Computed values

## RaIn₂Po₄ (I422)
r²SCAN+rVV10 results
minimum indium–polonium bond distance d_min: 2.91 Å
minimum radium–polonium bond distance d_min: 3.74 Å

## CrPdPt₂ (P4/mmm)
r2SCAN results
magnetic moment: 0.0 μB per atom

## Pd₂AuBi (P4/mmm)
r2SCAN results
palladium 4d occupation number per atom: 9.4
DOS-weighted average of E − EF over occupied Pd 4d states: -2.58 eV
gold 5d occupation number per atom: 9.7
DOS-weighted average of E − EF over occupied Au 5d states: -4.10 eV
bismuth 6s occupation number per atom: 1.8
DOS-weighted average of E − EF over occupied Bi 6s states: -10.80 eV

## Zr₂Ni₂Pd₂InAl (P4̄m2)
r2SCAN results
λ at the reflectance dip: 720 nm
minimum reflectance of the dip: 38 %

## Cs₂PaOI₅ (I4mm)
r²SCAN+rVV10 results
formation energy per atom: -1.8 eV atom⁻¹

## CsYHgI₆ (C2)
r²SCAN+rVV10 results
average Bader volume of Cs: 42.1 Å³
average Bader volume of Y: 16.2 Å³
average Bader volume of Hg: 25.3 Å³
average Bader volume of I: 53.8 Å³

## Ta11O2 (P1)
r2SCAN results
D(EF): 0.60 per eV per atom

## RbBeSnBr₅ (C2/c)
r²SCAN+rVV10 results
Rb-site Vzz: 4.07 ×10²¹ V/m²
ηQ(Rb): 0.93
magnitude of e²qQ/h at the Rb site: 13.1 MHz
highest Rb NQR frequency: 7.45 MHz
Be-site Vzz: -0.041 ×10²¹ V/m²
ηQ(Be): 0.01

## antiperovskite Er₃InN
r2SCAN results
imaginary part of the dielectric constant due to interband transitions at 3 eV: 16
imaginary part of the dielectric constant due to interband transitions at 5 eV: 8.4

## pyrochlore Hg₂Co₂SF₆
r²SCAN+U results
formation energy per atom: -1.8 eV atom⁻¹

## La₂Pt₄InGe₃ (P4̄m2)
r2SCAN results
λ at the reflectance dip: 580 nm
minimum reflectance of the dip: 44 %

## Sc₆IrGa₃ (P2₁/m)
r2SCAN results
average Bader charge of Sc: 1.34 e
average Bader charge of Ir: -2.81 e
average Bader charge of Ga: -1.74 e

## KCmW₂O₈ (C2/c)
r2SCAN results
electron effective mass along an axis tilted 4 degrees from [101̄]: 2.6 m0
electron effective mass along an axis tilted 21 degrees from [101]: 3.7 m0
effective mass of electrons along the crystallographic b axis: 19 m0

## Cs₂AgSb (Cmcm)
r²SCAN+rVV10 results
Sb-site Vzz: -10.3 ×10²¹ V/m²
ηQ(Sb): 0.62
magnitude of e²qQ/h at the Sb site: 135 MHz
highest Sb NQR frequency: 38.2 MHz

## Na₄Sc₃CrSe₈ (R3̄m)
r2SCAN results
average Bader volume of Na: 9.4 Å³
average Bader volume of Sc: 10.7 Å³
average Bader volume of Cr: 11.3 Å³
average Bader volume of Se: 34.7 Å³

## PtO₂N₂ (R3̄m)
r²SCAN+rVV10 results
formation energy per atom: -0.3 eV atom⁻¹

## UNi₅Ge₃ (Pnma)
r2SCAN results
volume: 14 A^3/atom
measured: volume = 14.04 Å³/atom (diffraction)

## Nb₂V₃Si₄ (P2₁/c)
r2SCAN results
formation energy per atom: -0.7 eV atom⁻¹

## TaFe₅ (F4̄3m)
r2SCAN results
orbital-resolved DOS at EF for Ta 5d (eV⁻¹ per Ta atom): 0.56
orbital-resolved DOS at EF for Fe 3d (eV⁻¹ per Fe atom): 0.46

## La₂AgGaS₅ (Cmc2₁)
r2SCAN results
E(VB) − E(VB−1): 0.00 eV

## LaMg₂SnSi (I4mm)
r2SCAN results
average Bader charge of La: 1.41 e
average Bader charge of Mg: 1.49 e
average Bader charge of Sn: -2.08 e
average Bader charge of Si: -2.31 e

## LiSeBr₄ (P1̄)
r²SCAN+rVV10 shifted to the HSE06 gap results
n(589 nm) at 3° from the a axis: 0.39
principal refractive index at 589 nm (axis inclined 27° to c): 2.90
refractive index at 589 nm in a direction 16° from the b axis: 3.08

## SrMg₄Ir₂ (P4₂/mnm)
r2SCAN results
formation energy per atom: -0.3 eV atom⁻¹

## Nb6VRh (I4/mmm)
r2SCAN results
niobium 4d occupation number per atom: 4.2
DOS-weighted average of E − EF over occupied Nb 4d states: -2.01 eV
vanadium 3d occupation number per atom: 3.9
DOS-weighted average of E − EF over occupied V 3d states: -1.28 eV
rhodium 4d occupation number per atom: 8.1
DOS-weighted average of E − EF over occupied Rh 4d states: -3.48 eV